We ran r2SCAN meta-GGA on Zn4SSe2Te (Pmm2) and found that its calculated bandgap is 1.59 eV.
We ran PBE0 on Mg2Zn2Se3Te (C2) and found that its calculated bandgap is 3.37 eV.
When rhombohedral Mo$_{4}$Ti (#166) (at the lattice parameters of CrMo$_{4}$) is calculated with HSE06 hybrid DFT, the calculated bandgap is 0.00 eV.
We ran HSE06 hybrid DFT on MoWB (Cmcm) and found that its calculated bandgap is 0.00 eV.
When BP (P63/mmc) (at 2 GPa) is calculated with HSE12s, the calculated bandgap is 0.00 eV. Experimentally, BP (adamantine, F-43m) at ambient pressure has a band gap of 2.0 eV (300 K).
When LuCoIn5 (P4/mmm) is calculated with r2SCAN+rVV10, the calculated bandgap is 0.00 eV.
When orthorhombic B$_{4}$PAsSb$_{2}$ (#38) is calculated with B3LYP, the calculated bandgap is 1.99 eV.
When LiAlSe2 (I4/mcm) is calculated with evGW@r2SCAN, the calculated bandgap is 4.01 eV. In experiments on LiAlSe2 (Pna21), the band gap is 3.6 eV (powder, optical band gap).
We ran SCAN on hexagonal Al$_{3}$Zn (#187) and found that its calculated bandgap is 0.00 eV.
When beta-tin (#141) (+1.6% isotropic strain within the (100) plane) is calculated with HSE06 hybrid DFT, the calculated bandgap is 0.00 eV. Experiment gives unstrained Sn (I41/amd) a band gap of 0 eV (a metal, no gap).
We ran HSE06 hybrid DFT on orthorhombic HgPt$_{2}$La$_{2}$ (#71) and found that its calculated bandgap is 0.00 eV.
When orthorhombic IrTiSi$_{2}$ (#26) is calculated with r2SCAN meta-GGA, the calculated bandgap is 0.00 eV.
We ran HSE06 hybrid DFT on Cd2Be2S3Se (Amm2) (at 5 GPa) and found that its calculated bandgap is 2.67 eV.
When triclinic TlScLi$_{2}$S$_{2}$Se$_{2}$ (#1) (-2.25% [010] uniaxial strain) is calculated with v2-sregTM, the calculated bandgap is 1.82 eV.
We ran DD-PBE0 on monoclinic Hf$_{2}$Na$_{2}$O$_{5}$ (#12) (+0.75% [100] uniaxial strain) and found that its calculated bandgap is 6.66 eV.
When tetragonal Pt$_{3}$P$_{2}$ (#115) is calculated with r2SCAN+SOC, the calculated bandgap is 0.00 eV.
When monoclinic Al$_{3}$GaAs$_{2}$PSb (#8) is calculated with HSE12s, the calculated bandgap is 1.19 eV.
We ran HSE06 hybrid DFT on monoclinic scandium niobate (#12) and found that its calculated bandgap is 4.82 eV. In experiments on ScNbO4 (monoclinic wolframite-type, P2/c), the band gap is 4.8 eV (powder, UV-vis diffuse reflectance).
We ran rev-vdW-DF2 on Zr2SiPTe2 (P-4m2) and found that its calculated bandgap is 0.00 eV.
When trigonal ZnCd$_{2}$S$_{3}$ (#156) is calculated with HSE06 hybrid DFT, the calculated bandgap is 2.27 eV.
We ran GGA-PBEsol on trigonal cadmium metaarsenate (#162) (at the lattice parameters of MgAs$_{2}$O$_{6}$) and found that its calculated bandgap is 2.41 eV.
When wurtz-stannite CdCu$_{2}$SiS$_{4}$ (pressure: 10 GPa) is calculated with DD-r2SCANH, the calculated bandgap is 2.92 eV. In experiments on CdCu2SiS4 (orthorhombic, Pmn21) at ambient pressure, the band gap is 2.45 eV.
We ran GGA-PBEsol on cubic InZnIrZr (#216) (+2% [110] uniaxial strain) and found that its calculated bandgap is 0.00 eV.
When trigonal Pt$_{3}$Se$_{4}$Te$_{2}$ (#156) (pressure: 2 GPa) is calculated with HSE06+D3(BJ), the calculated bandgap is 0.00 eV.
When rhombohedral ordered LaTe$_{0.5}$S$_{0.5}$ (#160) is calculated with r2SCAN meta-GGA, the calculated bandgap is 0.00 eV.
We ran PBEsol+D3 on tetragonal ordered In$_{0.2}$Ga$_{0.8}$N (#82) and found that its calculated bandgap is 1.22 eV. In the lab, In0.2Ga0.8N (alloy, P63mc) shows a band gap of 2.58 eV (film, 51 nm, band-edge photoluminescence peak).
We ran AM05 on trigonal GaBNP (#156) and found that its calculated bandgap is 0.45 eV.
We ran HSEsol on monoclinic LaAs$_{2}$P (#6) and found that its calculated bandgap is 0.00 eV.
When half-Heusler IrHfSb is calculated with DFT-LDA, the calculated bandgap is 1.09 eV.
We ran HISS on 2H-niobium diselenide (+1.5% isotropic strain within the (0001) plane) and found that its calculated bandgap is 0.00 eV. Experiment gives unstrained NbSe2 (P63/mmc) a band gap of 0 eV (a metal, no gap).
When Ga5As4Sb (Imm2) is calculated with MN15, the calculated bandgap is 2.16 eV.
When cubic OsSr$_{2}$H$_{6}$ (#225) is calculated with HISS, the calculated bandgap is 4.25 eV.